Simulation summary

According to r2SCAN+rVV10, the Mössbauer signal from 237Np nuclei in Np$_{3}$S$_{8}$Tl$_{4}$Y in R-3m, #166 has a Np isomer shift relative to NpAl$_{2}$ of 20 mm/s. According to r2SCAN, EuH2P2O7 in C2/c has a magnetic moment of 0.6 Bohr magnetons per atom. At the r2SCAN+rVV10 level, CuMgTe$_{3}$Y in P2$_{1}$/m, #11 shows a formation energy per atom of -1.0 eV per atom. According to r2SCAN, Al$_{4}$PtZn in I4$_{1}$/amd, #141 has a N(E$_{F}$) including spin-orbit coupling of 0.29 per eV per atom and a cohesive energy with SOC of 4.02 eV per atom. According to r2SCAN, B$_{2}$CaIr$_{2}$ in Fddd, #70 has a reflectivity (450 nm) of 43 %, a reflectivity (550 nm) of 41 %, a reflectivity (633 nm) of 41 % and a reflectivity (650 nm) of 41 %. According to r2SCAN, Au$_{4}$CaY in Amm2, #38 has an average Bader volume of Ca of 12.6 Å³, an average Bader volume of Y of 14.6 Å³ and an average Bader volume of Au of 25.4 Å³. At the r2SCAN level, HLiO$_{7}$SrTa$_{2}$ in Ama2, #40 shows a theoretical density of 6.56 g/cc. According to r2SCAN+rVV10, ZnIn2Te3Se in P1 has an elastic tensor component C$_{44}$ of 24.5 GPa, an elastic tensor component C$_{55}$ of 24.3 GPa, an elastic tensor component C$_{66}$ of 27.5 GPa, an elastic tensor component C$_{14}$ of 0.1 GPa, an elastic tensor component C$_{15}$ of 3.2 GPa and an elastic tensor component C$_{16}$ of -3.5 GPa. At the r2SCAN level, AuCu$_{3}$Ge$_{4}$La$_{2}$ in P-4m2, #115 shows an unscreened free-electron (Drude) plasma energy of 4.21 eV, a lowest bare plasma energy over all polarisations of 3.55 eV, a lowest plasmon energy of 14.27 eV, a fraction of incident sunlight absorbed by an opaque specimen of 42 %, a visible transmittance T$_{vis}$ at a film thickness of 10 nm of 23 % and a spectral width of the indefinite-permittivity range of 0.00 eV. According to r2SCAN, RuRh2Ga3 in P-3m1 has a minimum Ru–Ga interatomic distance of 2.56 Å and a minimum Rh–Ga interatomic distance of 2.58 Å. At the r2SCAN level, AlMgZn$_{2}$ in P4/mmm, #123 shows a volume of 16 Å³ per atom. According to r2SCAN, InPd$_{2}$Sb in P-6m2, #187 has a resistivity–mean free path product along the worst axis of 18.2 ×10⁻¹⁶ Ω m². At the r2SCAN+rVV10 level, C$_{16}$H$_{19}$NO$_{3}$S in P1, #1 shows a formation energy per atom of -0.2 eV per atom. At the r2SCAN level, Ca$_{3}$CuIn$_{3}$Sn$_{2}$ in P-62m, #189 shows an average Bader volume of Ca of 15.0 Å³, an average Bader volume of Cu of 21.7 Å³, an average Bader volume of In of 28.3 Å³ and an average Bader volume of Sn of 38.2 Å³. According to r2SCAN, Mg12RhZn6 in R-3 has a real permittivity ε′ at 633 nm of -25 and an ε″(633 nm) of 25. At the r2SCAN level, perovskite PrRhO3 shows a volume of 12 Å³ per atom. In experiments on PrRhO3 (Pnma), the volume is 12.13 Å³/atom (294 K, diffraction). According to r2SCAN, LaRuZn4 in Pmma has an unscreened free-electron (Drude) plasma energy of 3.71 eV, a lowest bare plasma energy over all polarisations of 2.88 eV, a lowest plasmon energy of 13.08 eV, a localized surface plasmon resonance quality factor −ε$_{1}$/ε$_{2}$ at 633 nm of 0.21, a fraction of incident sunlight absorbed by an opaque specimen of 41 % and a visible transmittance T$_{vis}$ at a film thickness of 10 nm of 31 %. According to r2SCAN, AgAuCaLa in F-43m, #216 has a mean Bader charge on calcium atoms of 1.36 e, a mean Bader charge on lanthanum atoms of 1.42 e, a mean Bader charge on silver atoms of -1.14 e and a mean Bader charge on gold atoms of -1.63 e. According to r2SCAN+U, GeNiO$_{4}$Zn in P4$_{1}$22, #91 has a volume of 10 Å³ per atom. At the r2SCAN level, Ir$_{4}$Nb$_{3}$Zn in P4/mmm, #123 shows an imaginary part of the interband dielectric function at 0.5 eV of 47, an imaginary part of the interband dielectric function at 0.75 eV of 29, an imaginary part of the interband dielectric function at 1 eV of 16, an imaginary part of the interband dielectric function at 1.25 eV of 11, an imaginary part of the interband dielectric function at 1.5 eV of 12 and an imaginary part of the interband dielectric function at 2 eV of 27. According to r2SCAN, NbW$_{14}$Zr in Cmmm, #65 has a N_4d(E$_{F}$) of Zr in states/(eV·Zr atom) of 0.23, a N_4d(E$_{F}$) of Nb in states/(eV·Nb atom) of 0.27 and a N_5d(E$_{F}$) of W in states/(eV·W atom) of 0.29. According to r2SCAN, AuMg$_{3}$Pt$_{2}$Y$_{3}$ in P-62m, #189 has a resistivity–mean free path product along the worst axis of 27.6 ×10⁻¹⁶ Ω m². At the r2SCAN level, CoInS$_{3}$Ti in P2$_{1}$/m, #11 shows a conduction-band effective mass of 1.90 m₀. At the r2SCAN level, Pt$_{4}$RhZn$_{5}$ in P4/mmm, #123 shows an unscreened free-electron (Drude) plasma energy of 5.44 eV, a lowest bare plasma energy over all polarisations of 4.66 eV, a lowest plasmon energy of 19.10 eV, a localized surface plasmon resonance quality factor −ε$_{1}$/ε$_{2}$ at 633 nm of 0.38, a fraction of incident sunlight absorbed by an opaque specimen of 35 % and a visible transmittance T$_{vis}$ at a film thickness of 10 nm of 29 %. According to r2SCAN, CoNi3As2 in Ibam has a cobalt 3d occupation number per atom of 8.0, a DOS-weighted average of E − E$_{F}$ over occupied Co 3d states of -2.22 eV, a nickel 3d occupation number per atom of 8.9, a DOS-weighted average of E − E$_{F}$ over occupied Ni 3d states of -2.19 eV, an arsenic 4s occupation number per atom of 1.6 and a DOS-weighted average of E − E$_{F}$ over occupied As 4s states of -12.78 eV. According to r2SCAN, BiMgRh in F-43m, #216 has a bulk modulus B of 92 GPa. At the r2SCAN with spin–orbit coupling level, Sc3Au3Sb4 in I-43d shows a valence-band spin splitting Δ$_{v}$ of 52 meV and a spin-orbit-induced spin splitting in the conduction band of 0.00 meV. At the r2SCAN+rVV10 shifted to the HSE06 gap level, C10H19NO in P21 shows a photon energy at which the direct absorption coefficient reaches 1 μm⁻¹ of 6.46 eV, a computed blueshift of the absorption onset from the bandgap of 0.04 eV, a photon energy at which the direct absorption coefficient reaches 10 μm⁻¹ of 6.81 eV, a direct absorption coefficient at 589 nm of 0.00 per μm and an ideal solar cell efficiency η (thickness L = 0.5 μm, direct absorption) of 0.0 %. At the r2SCAN level, Al$_{4}$EuPdSi$_{2}$ in P4/mmm, #123 shows a formation energy per atom of -0.5 eV per atom. According to r2SCAN, the 193Ir Mössbauer spectrum of Pa2Ir6B in Fm-3m has an iridium isomer shift referenced to metallic iridium of 0.22 mm/s. At the r2SCAN+rVV10 level, Br$_{5}$CaCdTl in C2/c, #15 shows a volume of 34 Å³ per atom. According to r2SCAN, CrIn$_{5}$Zr in P4/mmm, #123 has a N_4d(E$_{F}$) of Zr in states/(eV·Zr atom) of 0.76, a N_3d(E$_{F}$) of Cr in states/(eV·Cr atom) of 0.51, a N_5s(E$_{F}$) of In in states/(eV·In atom) of 0.055 and a N_5p(E$_{F}$) of In in states/(eV·In atom) of 0.21.